At the SCAN level, MgS3TeZn3 (space group P3m1) shows a calculated smallest valence-to-conduction band gap at the same k-point of 0.739 eV.

According to DD-RSH-CAM, O6ScTaZr (space group P42nm) (at 15 GPa) has a calculated smallest valence-to-conduction band gap at the same k-point of 6.158 eV.

At the DFT (r2SCAN) level, CdGe2MgO4 (space group Pmm2) shows a calculated smallest valence-to-conduction band gap at the same k-point of 0.746 eV.

According to HSE06+D3(BJ), CH3Cl (space group P21/c) (at 4 GPa) has a calculated smallest valence-to-conduction band gap at the same k-point of 6.967 eV and a harmonic average of the effective mass of holes over crystal directions of 1.818 m0.

At the HSEsol level, PTeYZn (space group R-3m) shows a calculated smallest valence-to-conduction band gap at the same k-point of 0.595 eV.

According to r2SCAN+SOC, lanthanum tantalate (LaTaO4) (space group Pbca) ((001)-plane biaxial strain: +1.2%) has a calculated smallest valence-to-conduction band gap at the same k-point of 3.319 eV.

At the evGW0@r2SCAN level, Ga2Se2Te (space group I41md) ((001)-plane biaxial strain: +0.75%) shows a calculated smallest valence-to-conduction band gap at the same k-point of 3.227 eV.

At the evGW0@r2SCAN level, rock-salt yttrium mononitride (space group Fm-3m) (ε_biax = -1.5% in the (111) plane, all other strains zero) shows a calculated smallest valence-to-conduction band gap at the same k-point of 1.217 eV. As measured, unstrained YN (Fm-3m) has a smallest direct gap of 1.45 eV (powder, optical absorption edge).

According to BEEF-vdW, orthorhombic copper zinc silicon selenide has a calculated smallest valence-to-conduction band gap at the same k-point of 0.638 eV. In experiments on Cu2ZnSiSe4 (Pmn21), the smallest direct gap is 2.35 eV (wurtz-stannite, 300 K).

At the DFT (LDA) level, krypton (Kr) (space group Im-3m) shows a calculated smallest valence-to-conduction band gap at the same k-point of 6.806 eV. Experiment gives Kr (solid, Fm-3m) a band gap of 11.7 eV (20 K, optical absorption).

At the DFT (r2SCAN) level, NNbO2Pb (space group P4/mmm) (at 6 GPa) shows a calculated smallest valence-to-conduction band gap at the same k-point of 0.331 eV.

At the evGW0@r2SCAN level, WMo3Se8 (space group P-6m2) (-3% biaxial strain in the (0001) plane) shows a calculated smallest valence-to-conduction band gap at the same k-point of 2.164 eV.

According to hybrid DFT (HSE06), GeS7Se3Ti4 (space group P3m1) (in the unit cell of GeSn4S7Se3) has a calculated smallest valence-to-conduction band gap at the same k-point of 0.748 eV.

At the AM05 level, Al4BaPbS8 (space group P422) ((100)-plane biaxial strain: -1.5%) shows a calculated smallest valence-to-conduction band gap at the same k-point of 3.179 eV.

At the hybrid DFT (HSE06) level, Cu2Rb2STe (space group Amm2) (uniaxial strain ε = -3% along [010]) shows a calculated smallest valence-to-conduction band gap at the same k-point of 2.545 eV.

At the HSE06+D3(BJ) level, phenanthrene (C14H10) (at 1.5 GPa) shows a calculated smallest valence-to-conduction band gap at the same k-point of 3.474 eV.

At the DFT (LDA) level, S7Sn4Te (space group P3m1) shows a calculated smallest valence-to-conduction band gap at the same k-point of 0.749 eV.

At the WC level, copper barium tin sulfide (BaCu2SnS4) (space group I222) shows a calculated smallest valence-to-conduction band gap at the same k-point of 0.998 eV. Experimentally, BaCu2SnS4 (trigonal, P31) has a band gap of 1.88 eV.

According to DFT-PBEsol, La2O6PbSr (space group R-3) (in the unit cell of CaLa2PbO6) has a calculated smallest valence-to-conduction band gap at the same k-point of 3.366 eV.

According to M08-SO, CdTiO3 (space group Pnma) (+1.6% uniaxial strain along [001], other dimensions held) has a calculated smallest valence-to-conduction band gap at the same k-point of 6.856 eV and an optical transition energy (median) of 10.61 eV. Experimentally, unstrained CdTiO3 (Pnma) has a band gap of 2.8 eV (powder, diffuse reflectance).

At the HSE12 level, Hg2MgTe4Zn (space group P-4m2) shows a calculated smallest valence-to-conduction band gap at the same k-point of 1.438 eV.

At the hybrid DFT (HSE06) level, Mg2STe (space group Pmc21) shows a calculated smallest valence-to-conduction band gap at the same k-point of 3.082 eV.

At the DD-RSH-CAM level, NbO8TaY2 (space group P2) shows a calculated smallest valence-to-conduction band gap at the same k-point of 6.516 eV and an optical transition energy (median) of 11.42 eV.

According to r2SCANh, aluminum nitride (AlN) (space group Fm-3m) (uniaxial strain ε = -1.5% along [001]) has a calculated smallest valence-to-conduction band gap at the same k-point of 7.459 eV. In the lab, AlN (F-43m) shows a smallest direct gap of 5.93 eV (film, spectroscopic ellipsometry).